Calculated properties

Pt<sub>2</sub>B [P6<sub>3</sub>/mmc] (ε<sub>biax</sub> = +2.25% in the (0001) plane, all other strains zero) was studied in PBEsol, where its computed band gap equals 0.00 eV.
Within PBEsol, Y<sub>2</sub>Se<sub>2</sub>Te [Immm] is found to have a long-wavelength refractive index (mean over directions) of 2.867.
InBiS2 [C2/m] (at 2 GPa) was studied in SevenNet-l3i5 (machine-learned potential), where its highest zone-centre vibration of the computed cell equals 364.4 cm⁻¹.
Measurements on Al2O3 (hexagonal, R-3c) find a thermal conductivity of 30 W/(m K). Within r2SCAN, theta-Al2O3 [C2/m] is found to have a lowest optical phonon at the zone centre (negative if imaginary) of 201.2 cm⁻¹, a mean lattice thermal conductivity at 300 K of 39.55 W/(m K) and a mean lattice thermal conductivity at 300 K with a single isotope of each element of 39.62 W/(m K).
Within PET-OMAD-S (machine-learned potential), Cd<sub>2</sub>Zn<sub>2</sub>SeTe<sub>3</sub> [R3m] is found to have a lowest optical phonon at the zone centre (negative if imaginary) of 27.70 cm⁻¹, a mean lattice thermal conductivity at 300 K of 4.951 W/(m K), a lattice thermal conductivity across the c axis at 300 K of 5.458 W/(m K) and a mean lattice thermal conductivity at 300 K with a single isotope of each element of 5.055 W/(m K).
Sc4GeO8 [C2/m] was studied in PBEsol, where its bulk modulus equals 132 GPa.
Within r2SCAN-L, HfTi2C2N [P3m1] is found to have a volume of 10.7 Å³ per atom.
Within HSE06+D3(BJ), Ge2STeSe2 [Cm] is found to have a computed band gap of 1.18 eV.
Ca<sub>4</sub>CoCuAg<sub>2</sub>N<sub>2</sub> [I4/mmm] was studied in HSE06, where its net magnetic moment equals 0.16 μB per atom.
When unstrained ZnS (F-43m) is measured, the highest zone-centre phonon is 277 cm⁻¹ (Raman scattering at room temperature). Within PBEsol, wurtzite zinc monosulfide ((10-10) in-plane biaxial strain of -1%) (remark: without LO-TO splitting) is found to have a highest zone-center phonon frequency of 344 cm⁻¹.
RuCuAl [Cmcm] was studied in LDA, where its density of states within about 0.2 eV of the Fermi level equals 0.815 states/eV per atom.
As measured, SrY2O4 (Pnma) has a band gap of 6.1 eV (vacuum-ultraviolet reflectance). Within HSE12s, strontium yttrate (SrY<sub>2</sub>O<sub>4</sub>) [Pnma] is found to have a computed band gap of 5.61 eV.
Within MACE-MPA-0 (machine-learned potential), V<sub>4</sub>CuGa [Cmmm] is found to have a volume of 13.6 Å³ per atom.
ZrPtS<sub>3</sub>Te [P3m1] ((0001) in-plane biaxial strain of +1%) was studied in SG4 (remark: doubtful: the gap is so narrow that the bands may be crossed or inverted), where its computed band gap equals 0.11 eV.
IrPt<sub>2</sub>Pd [P4/mmm] (in the CoPt<sub>2</sub>Pd lattice) was studied in PBEsol (remark: without LO-TO splitting), where its highest zone-center phonon frequency equals 235 cm⁻¹.
Within optB88-vdW, Y<sub>2</sub>H<sub>2</sub>SeS<sub>3</sub> [Pm] is found to have a computed smallest direct gap of 2.186 eV.